Simulation summary

At the PBE+D3(BJ) level, AlLiTe2 [No. 38] shows a mean atomic volume of 25.2 Å3/atom. At the PET-OMat-S (machine-learned potential) level, GeSi2N4 [No. 6] shows a mean atomic volume of 11.3 Å3/atom. According to PET-OMAD-S (machine-learned potential), Nb3AsP2 [No. 8] has a mean atomic volume of 16.1 Å3/atom. At the PET-MAD-S 1.6 (machine-learned potential) level, ZrHfSi2O8 [No. 119] (+0.8% isotropic strain within the (001) plane) shows a mean atomic volume of 11.0 Å3/atom. At the DFT (LDA) level, MoAs2 [No. 12] shows a mean atomic volume of 16.3 Å3/atom. Experiment gives MoAs2 (C2) a volume of 16.77 Å³/atom (diffraction). According to PET-OMat-S (machine-learned potential), Ca3FeN3 [P63/m] has a mean atomic volume of 16.1 Å3/atom. According to DFT-PBE, osbornite (TiN) (uniaxial [001] strain of +0.8%) has a mean atomic volume of 9.6 Å3/atom. In experiments on unstrained TiN (Fm-3m), the volume is 9.51 Å³/atom (diffraction). At the PET-OMat-S (machine-learned potential) level, Ga3Co [No. 136] shows a mean atomic volume of 16.0 Å3/atom. As measured, it has a volume of 15.64 Å³/atom (diffraction). According to DFT-PBEsol, YCr5Fe7 [Imm2] (+1% biaxial strain in the (001) plane) has a mean atomic volume of 12.0 Å3/atom. At the r2SCAN+D3(BJ) level, wurtzite MgS (initialized in the wurtzite phase) shows a mean atomic volume of 22.3 Å3/atom. When MgS (Fm-3m) is measured, the volume is 17.61 Å³/atom (diffraction). At the PET-MAD-S 1.6 (machine-learned potential) level, AlBN2 [No. 156] (uniaxial [11-20] strain of -1%) shows a mean atomic volume of 8.2 Å3/atom. According to MACE-MPA-0+D3(BJ) (machine-learned potential), BaSr2Hf3O9 [P-3m1] has a mean atomic volume of 14.2 Å3/atom. At the DFT-PBE level, PdCoSi4 [No. 166] shows a mean atomic volume of 14.4 Å3/atom. At the DFT-PBE level, cubic ZnSe (+1.5% isotropic strain within the (001) plane) shows a mean atomic volume of 24.4 Å3/atom. In experiments on unstrained ZnSe (F-43m), the volume is 22.55 Å³/atom (diffraction). According to DFT-PBEsol, AgCuCl2 [No. 115] (at a pressure of 3 GPa) has a mean atomic volume of 20.2 Å3/atom. According to PET-OMat-S (machine-learned potential), Zn17Lu2 [No. 166] has a mean atomic volume of 15.9 Å3/atom. When Zn17Lu2 (R-3m) is measured, the volume is 15.85 Å³/atom (diffraction). According to DFT-PBEsol, w-InN (-0.75% isotropic strain within the (10-10) plane) has a mean atomic volume of 15.4 Å3/atom. Experiment gives unstrained InN (P63mc) a volume of 15.39 Å³/atom (diffraction). According to DFT-PBEsol, CsCl-type RuSi [Pm-3m] (at 3 GPa) has a mean atomic volume of 12.2 Å3/atom. At the DFT-PBEsol level, WRu3O8 [C2/m] (-4.5% biaxial strain in the (010) plane) shows a mean atomic volume of 10.4 Å3/atom. According to PET-OMat-S (machine-learned potential), VCo2Si6 [No. 164] has a mean atomic volume of 13.7 Å3/atom. At the DFT-PBE level, MoW3O12 [No. 75] (uniaxial [001] strain of -2%) shows a mean atomic volume of 13.6 Å3/atom. At the DFT-PBEsol level, SrRu2SnO6 [Fm-3m] shows a mean atomic volume of 12.0 Å3/atom. According to PBE+D3(BJ), SnZrHfS6 [No. 156] (-1% isotropic strain within the (0001) plane) has a mean atomic volume of 21.6 Å3/atom. According to PET-MAD-S 1.6 (machine-learned potential), Ti2CaBaO6 [No. 123] (+3% isotropic strain within the (001) plane) has a mean atomic volume of 12.6 Å3/atom. According to MEAM (force field), Mn2Fe3 [Fmmm] has a mean atomic volume of 12.0 Å3/atom. According to DFT-PBEsol, TaBiPb2O6 [No. 123] has a mean atomic volume of 15.2 Å3/atom. At the DFT-PBE level, Sn2STe [No. 6] (-0.75% isotropic strain within the (010) plane) shows a mean atomic volume of 31.4 Å3/atom. At the DFT-PBEsol level, Si4Ge3C [No. 215] (uniaxial [111] strain of +3%) shows a mean atomic volume of 18.4 Å3/atom. At the DFT-r2SCAN level, MgCd2ZnS4 [P3m1] shows a mean atomic volume of 23.2 Å3/atom. At the GFN1-xTB (tight binding) level, InGaN2 [Cm] (+3% uniaxial strain along [001]) shows a mean atomic volume of 15.1 Å3/atom. According to revTPSS, Zr2GeSiO8 [No. 44] has a mean atomic volume of 10.9 Å3/atom. According to PET-OMat-S+D3(BJ) (machine-learned potential), ZrHfSe4 [No. 119] (uniaxial [001] strain of +3%) has a mean atomic volume of 25.9 Å3/atom.